Computed values

* Te$_{2}$I (Pnma): r2SCAN + spin-orbit coupling r2SCAN gap with the coupling 0.36 eV; vs experiment: Te2I (phase not stated): band gap 0.69 eV (single crystal, thermal gap from conductivity, electrical conductivity vs temperature)
* Li$_{7}$N$_{2}$I (R3m): r2SCAN + spin-orbit coupling r2SCAN gap with the coupling 2.38 eV
* LaYIn$_{2}$Se$_{4}$ (P2/m): r2SCAN + spin-orbit coupling r2SCAN gap with the coupling 0.90 eV
* KBS$_{4}$O$_{12}$Cl$_{4}$ (Cc): r2SCAN + spin-orbit coupling r2SCAN gap with the coupling 5.40 eV
* C$_{14}$H$_{9}$NOS (P2$_{1}$): r2SCAN + spin-orbit coupling r2SCAN gap with the coupling 2.70 eV
* CdZnO2 (P3m1): r2SCAN + spin-orbit coupling r2SCAN gap with the coupling 0.27 eV
* Cs$_{3}$RbAu$_{2}$P$_{2}$ (Pm): r2SCAN + spin-orbit coupling r2SCAN gap with the coupling 0.84 eV
* Sc$_{3}$SBr$_{7}$ (P3m1): r2SCAN + spin-orbit coupling r2SCAN gap with the coupling 2.68 eV
* CePtBr$_{6}$ (C2/m): r2SCAN + spin-orbit coupling r2SCAN gap with the coupling 0.37 eV
* Na$_{3}$TcO$_{5}$ (P3$_{1}$21): r2SCAN + spin-orbit coupling r2SCAN gap with the coupling 1.97 eV
* beta-TeO$_{3}$: r2SCAN + spin-orbit coupling r2SCAN gap with the coupling 1.96 eV; vs experiment: band gap 3.25 eV (VF3-type rhombohedral (phase I, beta-TeO3), powder)
* C$_{13}$H$_{16}$N$_{2}$O$_{2}$S (P$\bar{1}$): r2SCAN + spin-orbit coupling r2SCAN gap with the coupling 2.48 eV
* Bi3Al5O12 (Ia-3d): r2SCAN + spin-orbit coupling r2SCAN gap with the coupling 3.12 eV
* LiAsF6·3H2O (P63mc): r2SCAN + spin-orbit coupling r2SCAN gap with the coupling 4.84 eV
* RaSrF$_{4}$ (I4$_{1}$/amd): r2SCAN + spin-orbit coupling r2SCAN gap with the coupling 6.63 eV
* KCaBiCl$_{6}$ (P$\bar{3}$1c): r2SCAN + spin-orbit coupling r2SCAN gap with the coupling 3.50 eV
* W2TeSe2S (P3m1): r2SCAN + spin-orbit coupling r2SCAN gap with the coupling 0.00 eV
* K$_{3}$Ag$_{3}$MgBr$_{8}$ (R$\bar{3}$m): r2SCAN + spin-orbit coupling r2SCAN gap with the coupling 3.04 eV
* PbZr(BO$_{3}$)$_{2}$ (R$\bar{3}$c): r2SCAN + spin-orbit coupling r2SCAN gap with the coupling 3.93 eV
* NbP2S8 (P-4n2): r2SCAN + spin-orbit coupling r2SCAN gap with the coupling 1.78 eV
* Pb$_{2}$AuI$_{7}$ (P$\bar{1}$): r2SCAN + spin-orbit coupling r2SCAN gap with the coupling 0.88 eV
* Li2HgSnSe4 (I-42m): r2SCAN + spin-orbit coupling r2SCAN gap with the coupling 1.18 eV; vs experiment: Li2HgSnSe4 (Pmn21): band gap 1.93 eV (single crystal)
* BaZnTiSe$_{4}$ (P4/nbm): r2SCAN + spin-orbit coupling r2SCAN gap with the coupling 1.97 eV
* Rb$_{6}$TeO$_{6}$ (R$\bar{3}$): r2SCAN + spin-orbit coupling r2SCAN gap with the coupling 1.88 eV